{"compound": "monoclinic Fe₂Te", "space_group": "C2/m", "method": "PBEsol", "ρ [g/cm³]": 8.259, "mean nearest-neighbour (NN) spacing [Å]": 2.474, "cell parameter a [Å]": 12.68, "lattice parameter b [Å]": 3.927, "conventional unit cell angle β [degrees]": 97.51, "average Fe-site bond length (first coordination sphere) [Å]": 2.683}
{"compound": "cubic KAcCl₄", "space_group": "Fd3̄m", "method": "MACE-MPA-0 (machine-learned potential)", "formation energy from the elements [eV atom⁻¹]": -2.40}
{"compound": "TiNbC", "space_group": "P-3m1", "system": "P-3m1 order with 12% unlike pairs", "method": "HISS", "density of states N(E) averaged over approximately E_F ± 0.4 eV [states/eV per atom]": 0.425}
{"compound": "tetragonal Cr₂Ru₃Ga", "space_group": "P4/mmm", "method": "PBEsol", "elastic stiffness coefficient c13 [GPa]": 217.3, "elastic stiffness coefficient c33 [GPa]": 330.5, "elastic stiffness coefficient c44 [GPa]": 153.5, "max. atomic spin moment m_s [μ_B]": 1.504, "spin-orbit-induced magnetic anisotropy energy (positive for an easy axis) [meV per atom]": 0.019, "K_u [MJ/m³]": 0.238}
{"compound": "monoclinic CH₄N₂S", "space_group": "P2₁/c", "measured": "a = 4.237, b = 7.145, c = 13.009 Å (300 K, synchrotron X-ray powder diffraction, on the paper's own axes)", "method": "HSE06+D3", "remark": "doubtful: two programs disagree under rVV10", "cell parameter a [Å]": 4.120}
{"compound": "tetragonal Eu₃Mg₄Y", "space_group": "P4/mmm", "method": "WC", "net magnetic moment μ [μB/atom]": 2.70}
{"compound": "hexagonal NdAuAl", "space_group": "P6̄2m", "system": "in the NdCuAl lattice", "method": "r²SCAN", "electron spin polarization in an energy window around E_F [%]": 59.81, "max. atomic spin moment m_s [μ_B]": 2.841}
{"compound": "Rb2PdPtO4", "space_group": "P1", "method": "r²SCAN", "density of states N(E) averaged over approximately E_F ± 0.4 eV [states/eV per atom]": 0.615, "total energy with respect to the Amm2-ordered phase [meV per atom]": -0.788}
{"compound": "hexagonal V₃Ga", "space_group": "P6₃/mmc", "system": "in the V₃Sn lattice", "method": "LDA", "density of states N(E) averaged over approximately E_F ± 0.2 eV [states/eV per atom]": 1.725, "max. atomic spin moment m_s [μ_B]": 0.000}
{"compound": "orthorhombic LiGeN", "space_group": "Pnma", "method": "HSE06", "volume [Å3/atom]": 26.3}
{"compound": "W2CoIr", "space_group": "Pmma", "system": "-1.5% biaxial strain in the (010) plane", "method": "PET-MAD-S 1.6 (machine-learned potential)", "volume [Å3/atom]": 13.7}
{"compound": "NaIn3As2Se2", "space_group": "P-4m2", "method": "SG4", "volume [Å3/atom]": 29.4}
{"compound": "triclinic C₈H₆I₄", "space_group": "P1̄", "method": "r²SCAN+D4", "static k value": 4.1}
{"compound": "TaW2Ru", "space_group": "Fm-3m", "method": "PET-MAD-S 1.6 (machine-learned potential)", "volume [Å3/atom]": 15.7}
{"compound": "orthorhombic CsKP₃", "space_group": "Fmmm", "method": "PET-MAD-S 1.6 (machine-learned potential)", "remark": "without LO-TO splitting", "highest Γ-point phonon frequency [1/cm]": 522}
{"compound": "L10 NiMn", "system": "in the RuMn lattice", "method": "MVS", "density of states N(E) averaged over approximately E_F ± 0.4 eV [states/eV per atom]": 0.768, "max. atomic spin moment m_s [μ_B]": 3.642}